## CaSn2S3 (P-3m1, trigonal)
r²SCAN results
volume: 24 Å³ per atom

## Pt3SiGe (Cmcm)
PBEsol results
volume: 15 Å³ per atom

## HfZrMoN3 (P63mc, hexagonal)
r²SCAN results
volume: 11 Å³ per atom

## Sn3Pb3C4Ge2 (Cm, monoclinic)
PET-MAD-S 1.6 (machine-learned potential) results
volume: 21 Å³ per atom

## AgCOBr (Pmn21, orthorhombic)
rVV10 results
volume: 22 Å³ per atom

## InAl2Te3 (C2/m, monoclinic)
r²SCAN+D3(BJ) results
volume: 33 Å³ per atom

## Cd3STe2 (Cmc21)
Stillinger-Weber (force field) results
volume: 31 Å³ per atom

## orthorhombic CaGeO3 perovskite, -0.5% [001] uniaxial strain
r²SCAN results
volume: 10 Å³ per atom
measured: unstrained CaGeO3 (Pnma): volume 10.32 Å³/atom (diffraction)

## RuPt (P4/nmm, tetragonal)
WC results
volume: 14 Å³ per atom

## MgV2Te4 (C2/m, monoclinic)
MACE-MPA-0 (machine-learned potential) results
volume: 26 Å³ per atom

## KLiCu2Br4 (I222, orthorhombic), +0.5% [010] uniaxial strain
r²SCAN results
volume: 28 Å³ per atom

## B5N4Sb (I-4, tetragonal)
LDA results
volume: 8 Å³ per atom

## MnCo3Ga4 (P4/mmm, tetragonal)
MACE-MPA-0 (machine-learned potential) results
volume: 12 Å³ per atom

## ZrNiCuAl (P-3m1, trigonal)
PBEsol results
volume: 15 Å³ per atom

## zinc blende BeTe, -2.25% [110] uniaxial strain
HSE06 results
volume: 22 Å³ per atom

## TaGe (Cmmm, orthorhombic)
r²SCAN results
volume: 18 Å³ per atom

## CdS (P3121, trigonal)
HSE06 results
remark: doubtful
volume: 23 Å³ per atom
measured: CdS (F-43m): volume 24.81 Å³/atom (diffraction)

## Al3As2Bi (Imm2, orthorhombic)
MACE-MPA-0+D3(BJ) (machine-learned potential) results
volume: 25 Å³ per atom

## KO3Cl phase II
r²SCAN results
volume: 16 Å³ per atom
measured: KO3Cl (P21/m): volume 17.05 Å³/atom (diffraction)

## GaAl6N4As3 (R3m)
SevenNet-0 (machine-learned potential) results
remark: doubtful: it relaxed to a cell whose proportions differ from the given one's by over 8%
volume: 15 Å³ per atom

## CoNiCuAl3 (Amm2, orthorhombic)
r²SCAN results
volume: 12 Å³ per atom

## Bi4S4Br2ICl (Fmm2)
HSE06+D3 results
volume: 33 Å³ per atom

## TaW2Ti (Imm2, orthorhombic)
HSEsol results
volume: 16 Å³ per atom

## Rb2TiBr6 (I4/m)
LDA results
volume: 29 Å³ per atom

## Sr2BiSbO6 (C2/m, monoclinic)
PBEsol results
volume: 15 Å³ per atom

## V2B3 (Cmcm, orthorhombic), +1% [100] uniaxial strain
HSE06 results
volume: 8 Å³ per atom
measured: unstrained V2B3 (Cmcm): volume 8.41 Å³/atom (diffraction)

## B2PAs (P-4m2, tetragonal), -3.6% [100] uniaxial strain
PBEsol results
volume: 12 Å³ per atom

## SrO2 (Cmcm, orthorhombic)
r²SCAN results
volume: 17 Å³ per atom
measured: SrO2 (I4/mmm): volume 13.76 Å³/atom (diffraction)

## NiCuTe (F-43m, cubic), biaxially strained by -2% in the (001) plane
HISS+SOC results
volume: 16 Å³ per atom

## ZrSn3S7Se (R3m)
r²SCAN results
volume: 24 Å³ per atom

## I2BrF (C2/m)
r²SCAN+D3(BJ) results
volume: 34 Å³ per atom

## KAgAu2Se2 (C2/m, monoclinic)
r²SCAN+D3(BJ)-ATM results
volume: 28 Å³ per atom